We ran HSEsol on rock-salt TiC (Fm-3m) and found that its volume is 9.8 Å³ per atom. When it is measured, the volume is 10.13 Å³/atom (diffraction). We ran MACE-MPA-0 (a learned potential that was trained on PBE), at its own relaxed structure and not DFT's on B20 RuGe (P213) and found that its volume is 14.6 Å³ per atom. When spinel ZnGa2O4 (Fd-3m) is calculated with r²SCAN, at 300 K with vibrations, the volume is 10.4 Å³ per atom. When rubidium-intercalated graphite (RbC$_8$) is calculated with r²SCANh, the volume is 13.2 Å³ per atom. When tetragonal BeSO$_4$ (No. 82) is calculated with DFT (PBEsol), the volume is 11.9 Å³ per atom. As measured, BeSO4 (I-4) has a volume of 11.59 Å³/atom (diffraction). When tetragonal CsPb$_2$Br$_5$ (No. 140) is calculated with revPBE, the volume is 41.4 Å³ per atom. When MoF5 (C2/m) is calculated with r²SCAN-L, the volume is 14.5 Å³ per atom. Experiment gives it a volume of 14.65 Å³/atom (diffraction). We ran r2SCAN meta-GGA on C15 GdFe2 (Fd-3m) and found that its volume is 16.8 Å³ per atom. We ran optB88-vdW on Mo5Ge3 (P63/mcm) and found that its volume is 15.5 Å³ per atom. When orthorhombic Ba$_2$GdInSe$_5$ (No. 36) is calculated with r2SCAN meta-GGA, the volume is 30.6 Å³ per atom. Experimentally, Ba2GdInSe5 (Cmc21) has a volume of 29.57 Å³/atom (153 K, diffraction). When trigonal TiBr$_2$ (No. 164) is calculated with r²SCAN+D3, the volume is 26.0 Å³ per atom. When cubic Na (No. 229) is calculated with rev-vdW-DF2, the volume is 36.3 Å³ per atom. Measurements on it find a volume of 37.98 Å³/atom (78 K, diffraction).